Calculated properties

orthorhombic AgCuIn4 [Fmmm, orthorhombic], Co-on-Cu substitution (Co_Cu), 1 out of 4
functional: PBEsol
electronic density of states near the Fermi level (within about 0.4 eV): 0.427 states/eV per atom

trigonal MnFe5Ge3 [P-31m, trigonal]
functional: r2SCAN
electronic density of states near the Fermi level (within about 0.4 eV): 0.661 states/eV per atom
DOS spin polarization near EF: -45.16 %
largest local magnetic moment (spin contribution): 3.374 μ_B

Ti2CrCN2 [I4mm], neutral Cr vacancy, 30-atom cell
functional: HSE06
remark: not the ground state
electronic density of states near the Fermi level (within about 0.4 eV): 0.095 states/eV per atom
DOS spin polarization near EF: -48.64 %
net magnetic moment of the simulation cell (spin only): 11.11 μ_B
largest local magnetic moment (spin contribution): 2.485 μ_B

L10 NiFe [P4/mmm, tetragonal]
functional: r2SCAN+rVV10
electronic density of states near the Fermi level (within about 0.4 eV): 0.628 states/eV per atom
DOS spin polarization near EF: -57.06 %
largest local magnetic moment (spin contribution): 2.956 μ_B
experiment: NiFe (alloy, Fm-3m): ordered moment 2.6 μB (for Fe, neutron diffuse scattering)